Within PET-OMat-S (machine-learned potential), Zn$_2$Ni$_2$NbTi in P-3m1 (-1% [1-100] uniaxial strain) (remark: without LO-TO splitting) is found to have a top zone-centre optical mode of 313 1/cm.
Within r2SCAN meta-GGA, La2AlNiO6 in C2/m is found to have a mean Ni–neighbor distance (6 nearest neighbors) of 1.957 Å and a mean Al–neighbor distance (6 nearest neighbors) of 1.900 Å.
Be$_4$TeO$_7$ in F-43m was studied in DFT (PBEsol), where its atomic volume equals 9 Å³ per atom. Measurements on it find a volume of 9.06 Å³/atom (diffraction).
Within DFT-LDA, Pb7S5SeTe in R3m is found to have a formation energy per atom of -0.6 eV atom⁻¹.
Within DFT (PBEsol), TiNb2Al9 in Fmmm (at 10 GPa) (remark: without LO-TO splitting) is found to have a top zone-centre optical mode of 422 1/cm.
Within HISS+SOC, LiBiCl6 in P312 is found to have a calculated smallest valence-to-conduction band gap at the same k-point of 2.443 eV.
Within DFT (PBEsol), BiTeO in I4/mmm (lattice parameters set to BiSeO values) is found to have a density of states within about 0.2 eV of the Fermi energy of 0.124 states/eV per atom.
Within TASK, InScK$_2$O$_4$ in P2/m (remark: doubtful) is found to have a harmonic mean of the directional hole effective masses of 1.421 m_0.
Within HSE06 hybrid DFT, ZnRh$_2$Mo in P4/mmm (remark: without LO-TO splitting) is found to have a top zone-centre optical mode of 251 1/cm.
Within r²SCAN+rVV10, NiLaO$_3$ in Imma is found to have a density of states within about 0.4 eV of the Fermi energy of 0.264 states/eV per atom.
Within r2SCAN meta-GGA, AgZrHf$_2$N in P4/mmm is found to have a density of states within about 0.2 eV of the Fermi energy of 0.436 states/eV per atom, an intraband plasma frequency ω$_p$ (isotropic average) of 4.031 eV, an unscreened plasma energy in the basal plane of 3.937 eV, a c-axis Drude plasma frequency of 4.213 eV, a bulk resistivity × MFP, directional mean of 15.53 10⁻¹⁶ Ω m² and a basal-plane resistivity scaling figure of merit (ρ$_{0λ}$) of 15.99 10⁻¹⁶ Ω m².
Within DFT (PBEsol), WLuSr$_2$O$_6$ in C2/m is found to have a lowest optical-branch frequency at the BZ center (negative for an imaginary mode) of 69.55 1/cm.
Within HISS, GaInMn$_2$ in P4/mmm is found to have a calculated bandgap energy of 0.0 eV.
Within PET-MAD-S 1.6+D3(BJ) (machine-learned potential), AlIn$_7$P$_8$ in F-43m is found to have a lowest optical-branch frequency at the BZ center (negative for an imaginary mode) of 51.85 1/cm, an orientation-averaged phonon thermal conductivity at 300 K of 31.62 W/m·K and an average κ$_L$ at 300 K (isotopically pure) of 31.82 W/m·K.
Within HSE06 hybrid DFT, ZrBi$_2$SrO$_6$ in R3 is found to have a calculated bandgap energy of 4.2 eV.
Within rev-vdW-DF2, titanium monosilicide in P4/mmm (lattice parameters set to TiAl values) is found to have a density of states within about 0.2 eV of the Fermi energy of 0.564 states/eV per atom.
rock-salt CaTe in Fm-3m (+4.5% biaxial strain in the (110) plane, other dimensions held) was studied in PBE0, where its calculated smallest valence-to-conduction band gap at the same k-point equals 3.726 eV.
Heusler AlNi$_2$Ta (+1% (001) biaxial strain) was studied in HSE06 hybrid DFT, where its lowest optical-branch frequency at the BZ center (negative for an imaginary mode) equals 129.3 1/cm.
Within DFT (PBEsol), Ga$_2$Cr$_2$YC in P4/mmm is found to have a calculated bandgap energy of 0.0 eV.
Ba4AsP in P4/mmm was studied in r2SCAN meta-GGA, where its calculated bandgap energy equals 0.0 eV.
Hg2SnSiP4 in I-4 was studied in vdW-DF-C09, where its formation energy per atom equals -0.1 eV atom⁻¹.
InCd$_2$KTe$_2$Se$_2$ in Fmm2 was studied in r2SCAN meta-GGA, where its atomic volume equals 34 Å³ per atom.
cadmium(II) telluride in Cmc2$_1$ was studied in RS-DDH, where its calculated bandgap energy equals 1.4 eV. In experiments on CdTe (F-43m), the band gap is 1.4 eV (298 K, direct).
2H-tantalum disulphide (+3% [1-100] uniaxial strain, lateral dimensions fixed) was studied in r²SCAN+D3(BJ), where its density of states within about 0.2 eV of the Fermi energy equals 0.795 states/eV per atom, its energy relative to the unstrained structure equals 10.94 meV/atom and its σ (uniaxial, tension positive) equals 6.001 GPa.
H$_2$Cd$_2$O$_3$ in P-3m1 was studied in rVV10, where its lowest optical-branch frequency at the BZ center (negative for an imaginary mode) equals 65.63 1/cm.
Mg2GaSi in Amm2 was studied in DFT-LDA, where its density of states within about 0.2 eV of the Fermi energy equals 0.224 states/eV per atom and its average Fermi velocity equals 8.204 10⁵ m/s.
Within DFT (PBEsol), InKS in P2$_1$/m (+1% (001) biaxial strain) (remark: doubtful) is found to have a static dielectric constant of 16.
Within DFT (PBEsol), Sr2PtCuP2 in Amm2 is found to have a calculated bandgap energy of 0.0 eV.
Within HSE06+D3(BJ), Bi$_3$AsSe$_6$ in R3m (-1% (0001) biaxial strain) is found to have a calculated bandgap energy of 0.6 eV.
W2Ta3 in C2/m (on the lattice of Nb2Ta3) was studied in OFR2, where its density of states within about 0.2 eV of the Fermi energy equals 0.914 states/eV per atom.
NiRhCaGe$_2$ in I-4m2 was studied in r2SCAN meta-GGA (remark: without LO-TO splitting), where its top zone-centre optical mode equals 266 1/cm.
NiLaAs in P6$_3$/mmc was studied in PBEsol+U, where its calculated bandgap energy equals 0.0 eV.